Calculated properties

According to r2SCAN+rVV10, orthorhombic LiGdBi (space group Pnma, no. 62) has an atomic volume of 24.7 Å³ per atom.
At the DFT-r2SCAN level, hexagonal V2ZnC (space group P63/mmc, no. 194) shows a ΔHf of -0.43 eV atom⁻¹.
According to DFT-r2SCAN, rhombohedral Li4Ni3F12 (space group R-3, no. 148) (remark: the magnetic order is undecided) has a magnetization M of 0.21 μ_B/atom.
At the r2SCAN+U level, PbVF7 (space group Pm) shows an atomic volume of 13.7 Å³ per atom.
According to DFT-r2SCAN, rhombohedral lithium osmate (LiOsO3) (space group R-3c, no. 167) has a largest atomic magnetic moment of 1.04 μ_B and a magnetic polarization J of 0.00 T.
According to r2SCAN+rVV10, magnesite (magnesium carbonate) (space group R-3c, no. 167) has a bulk modulus of 122 GPa. When it is measured, the bulk modulus is 103 GPa (magnesite).
At the PBEsol+DMFT at 600 K with a fixed double counting level, Mn5Ga3Al2 (space group P4/mmm) (double counting: fixed, kelvin: 600) shows a magnetic-ion share of the DMFT DOS at the gap edge where that share is smaller (0 if gapless or if a wide band sets the gap) of 0.0 %.
According to diffusion Monte Carlo on cohesion (with LDA's fixed nodes), tetragonal Sr4As2O (space group I4/mmm, no. 139) has a DMC cohesive energy of 4.00 eV atom⁻¹.
At the DFT-HSE06 level, trigonal HfZrI6 (space group P31m, no. 157) shows a computed minimum direct band gap of 0.88 eV.
At the r2SCAN+rVV10 level, trigonal Bi4SnTe7 (space group P-3m1, no. 164) shows a ΔHf of -0.27 eV atom⁻¹. In the lab, it shows a formation enthalpy of -255.8 kJ/mol (298 K, EMF).
According to DFT-r2SCAN, orthorhombic MnRhSi (space group Ima2, no. 46) has a ρ of 7.49 g/cm3, an energy relative to competing phases of -82 meV/atom, an energy of cohesion of 5.17 eV atom⁻¹ and a total DOS at the Fermi energy of 0.29 per eV per atom.
According to DFT-HSE06, monoclinic Rb3AlO3 (space group C2/m, no. 12) has a computed bandgap of 4.41 eV.
According to DFT-PBE, Ba(IO3)2 (space group C2/c) has a ρ of 4.28 g/cm3, an energy relative to competing phases of 45 meV/atom and an energy of cohesion of 3.59 eV atom⁻¹. In experiments on Ba(IO3)2 (C2/c), the density is 5.23 g/cm³ (293 K).
According to r2SCAN linear response, K2Ca3Cu2O4(CO3)2 (space group Cmce) has a spin-wave bandwidth (linear response) of 556 meV, a θCW (linear response) of -322 K and a linear-response magnon speed of 158.8 km/s.
According to DFT-r2SCAN, triclinic Cs2Li2SnO4 (space group P-1, no. 2) has a ΔHf of -1.82 eV atom⁻¹.
According to r2SCAN+rVV10, triclinic PtBrCl (space group P-1, no. 2) has a ΔHf of -0.39 eV atom⁻¹.
At the DFT-HSE06 level, Bi(SO4)F (space group C2221) shows a magnetization M of 0.00 μ_B/atom.
According to LAK, orthorhombic LiBeP (space group Pnma, no. 62) has an atomic volume of 12.5 Å³ per atom. Experiment gives LiBeP (P4/nmm) a volume of 13.15 Å³/atom (diffraction).
According to DFT-PBE, Ti3Ta2Al12Si3 (space group I-4m2) (no spin) has a ρ of 4.94 g/cm3, an energy of cohesion of 4.70 eV atom⁻¹ and a total DOS at the Fermi energy of 0.28 per eV per atom.
At the DFT-r2SCAN level, cubic MnNiIrAl (space group F-43m, no. 216) shows an atomic volume of 13.1 Å³ per atom.
At the DFT-PBE level, rhombohedral TiVO2 (space group R-3m, no. 166) shows an atomic volume of 9.8 Å³ per atom.
At the DFT-r2SCAN level, orthorhombic LuMnFeO4 (space group Imma, no. 74) shows a ρ of 6.87 g/cm3, an energy relative to competing phases of 88 meV/atom and an energy of cohesion of 5.85 eV atom⁻¹.
According to DFT-PBE, hexagonal CuTa2WS6 (space group P6322, no. 182) has a magnetization M of 0.00 μ_B/atom.
At the r2SCANh level, Sr2InNbO6 (space group P21/c) shows a magnetization M of 0.00 μ_B/atom.